DFT results

Task: estimate the r2SCAN+D3(BJ) result for a sheet of tetradymite-type Bi2Te2Se (R-3m) (2 layers).
Answer: cleavage energy 0.31 J/m2

Task: estimate the DFT (LDA) result for PtNiSi2 (Pmc21).
Answer: volume 13.1 Å³/atom

Task: estimate the PBE+D3(BJ) result for a 2D sheet of Sn3Se2S4 (P-1, #2) (1-layer).
Answer: formation energy -0.40 eV/atom

Task: estimate the rev-vdW-DF2 result for a 2D sheet of CdCoCl4 (C2/m, #12) (2L).
Answer: electron affinity 6.27 eV

Task: estimate the DFT (r2SCAN) result for B_{Sn} in tetragonal rutile tin dioxide (1/8 substitution).
Answer: lattice constant a 4.803 Å, lattice constant c 3.126 Å, mean distance from the doped site to its 6 nearest neighbours 2.095 Å and change in volume per atom -1.048 %

Task: estimate the DFT-PBEsol result for V_{W}^{×} (next to 3 S and 3 Se) in tungsten sulfoselenide (P-6m2, #187) (36-site supercell) (remark: doubtful).
Answer: net spin moment of the cell 0.218 μB and largest spin moment on one atom 0.024 μB

Task: estimate the DFT-PBEsol result for dibarium silicide(111) (Fm-3m, #225) (film 9.3 angstroms in thickness).
Answer: electron affinity 1.87 eV

Task: estimate the DFT (r2SCAN) result for V_{Y}^{×} in LaYAl2O6 (Imm2, #44) (40-site supercell).
Answer: net spin moment of the cell 3 μB and largest spin moment on one atom 0.410 μB

Q: What does DFT-PBEsol give for cobalt monoboride(010) (Pnma, #62) (film 6.1 angstroms in thickness) (remark: doubtful)?
A: The density of states within about 0.2 eV of the Fermi level is 0.384 states/eV per atom.

Task: estimate the DFT (LDA) result for NaBa3BiO6 (R-3c, #167).
Answer: volume 16.7 Å³/atom

Q: What does DFT-PBEsol give for ordered HfGe0.5Si1.5N4 (Pm, #6)?
A: The mean electron effective mass is 0.65 m_e.

Task: estimate the DFT-PBE result for ZrMoN2 (P-6m2, #187).
Answer: lattice constant a 3.650 Å, lattice constant c 4.451 Å, density 6.958 g/cm³, mean distance to the nearest neighbour 2.107 Å and shortest distance between two atoms 2.107 Å

Q: What does revTPSS give for silicon?
A: The calculated band gap is 0.55 eV.
As measured, Si (Fd-3m) has a band gap of 1.12 eV (diamond cubic, 300 K, absorptance spectroscopy with Tauc analysis).

Task: estimate the DFT (LDA) result for ordered PtGe0.5Si0.5(010) (Pmc2_1, #26) (film 12.2 angstroms in thickness).
Answer: density of states within about 0.2 eV of the Fermi level 0.478 states/eV per atom

Task: estimate the PET-OMat-S (machine-learned potential) result for VTaO4(100) (Cmmm, #65) (film 13.1 angstroms in thickness).
Answer: surface energy 1.35 J/m2

Task: estimate the PBEsol+D3 result for chalcopyrite AGSe(110) (I-42d, #122) (film 8.4 angstroms in thickness).
Answer: electron affinity 4.31 eV